DFT results

scandium orthoniobate (space group No. 109) was studied in DD-RSH-CAM with spin-orbit coupling, where its calculated band gap equals 5.06 eV. In experiments on ScNbO4 (monoclinic wolframite-type, P2/c), the band gap is 4.8 eV (powder, UV-vis diffuse reflectance).
Ba2ZnN2 (space group No. 139) was studied in r²SCAN, where its calculated band gap equals 0.72 eV.
Within vdW-DF-cx, niobium trisulphide (space group No. 11) is found to have a calculated band gap of 0.00 eV. Experiment gives NbS3 (type II, P21/m) a band gap of 0.38 eV (Peierls gap 2Δ of the charge-density-wave state).
Ir3OsP3Te3Se2 (space group No. 146) was studied in HSE, where its calculated band gap equals 0.61 eV.
Within r²SCAN+U, Ni7GeO12 (space group No. 5) is found to have a calculated band gap of 0.82 eV.
Within r²SCAN, scandium orthotantalate (space group No. 88) is found to have a calculated band gap of 4.33 eV.
Li3LuZr3Ni4In3Bi (space group Cm) was studied in HSE, where its calculated band gap equals 0.52 eV.
Mn2Ti3SnO12 (space group No. 35) was studied in r²SCANh, where its calculated band gap equals 2.13 eV.